Simulation summary

compound, symmetry, case, theory, average volume per atom [Å3/atom], observed
Ag2Li2TiS4, I-42m, -, r²SCAN, 21.0, -
scheelite-type SrZnF₄, -, +1% (100) biaxial strain, CHGNet 0.3.0 (machine-learned potential), 15.1, unstrained SrZnF4 (I41/a): volume 14.42 Å³/atom (diffraction)
RuMo₃, "P2₁/m, #11", at 12 GPa, r²SCAN, 14.7, -
BiN₂F₅, "Immm, #71", +1.5% (100) biaxial strain, HSE06+D3, 18.9, -
La4Au3Ge, Pmm2, -, HSE, 28.0, -
SiC, "P4̄m2, #115", +0.5% (001) biaxial strain, r²SCAN, 10.7, unstrained SiC (R3m): volume 10.33 Å³/atom (diffraction)
AgHF2, P63/mmc, -, r²SCAN, 14.0, -
Rh₄Ir, "R3̄m, #166", -, GGA-PBEsol, 13.6, -
Mn₄Pt₂ZnCu, "C222, #21", -, HSE, 14.8, -
Al₉Tl₃N₂, "P3̄m1, #164", -, SevenNet-l3i5 (machine-learned potential), 18.9, -
TiP, "Fm3̄m, #225", -, r²SCAN, 15.5, -
Pb₂ZnSnS₄, "R3̄m, #166", -, PET-OMAD-S (machine-learned potential), 22.4, -
ScFeSb, "P6₃mc, #186", -, GGA-PBEsol, 17.7, -
stannite Cu₂ZnGeS₄, "I4̄2m, #121", +3% [001] uniaxial strain, vdW-DF-C09, 18.8, -
Pd₄AgAu₂, "C2/m, #12", -, EAM (force field), 15.6, -
Ni2GaSnAl, P2/m, -, SevenNet-l3i5 (machine-learned potential), 15.4, -